Simulation summary

At the evGW0@r2SCAN level, Ga2TeS in R3m (-3% uniaxial strain along [1-100], other dimensions held) shows a computed minimum direct band gap of 1.655 eV.
At the DD-r2SCANH level, ordered ZnS0.25Se0.75 in Amm2 shows a computed minimum direct band gap of 2.813 eV.
According to CAM-B3LYP, La2SnBr2 in R-3m (on the lattice of La2SnI2) has a computed minimum direct band gap of 3.974 eV.
At the B3LYP level, Rb2K2MgBi2 in R-3m shows a computed minimum direct band gap of 1.279 eV.
According to DD-r2SCANH, NaHg2GaS4 in I-42m (+2.25% (001) biaxial strain) has a computed minimum direct band gap of 1.707 eV.
According to DD-r2SCANH, Al5InP2As4 in P3m1 (+2% [1-100] uniaxial strain, lateral dimensions fixed) has a computed minimum direct band gap of 2.109 eV.
At the rVV10 level, C22H24Se4 in P-1 (remark: doubtful: the cell isn't fully relaxed) shows a computed minimum direct band gap of 1.281 eV.
At the RS-DDH level, ordered Rb0.4Na0.6Br in C2/m shows a computed minimum direct band gap of 6.839 eV.
At the RS-DDH level, Na2ZnBr2I2 in P1 (using the Ag2ZnBr2I2 cell parameters) shows a computed minimum direct band gap of 5.307 eV.
At the hybrid DFT (HSE06) level, Rb8AgAuBr6 in Immm shows a computed minimum direct band gap of 2.781 eV.
At the hybrid DFT (HSE06) level, CsCl-type MgO (at 12 GPa) shows a computed minimum direct band gap of 6.147 eV and a mh* (harmonic average over directions) of 1.019 m_e. As measured, MgO (Fm-3m) at ambient pressure has a band gap of 7.77 eV (reflectance).
At the HSE12s level, W2AlInO8 in Cm shows a computed minimum direct band gap of 2.224 eV.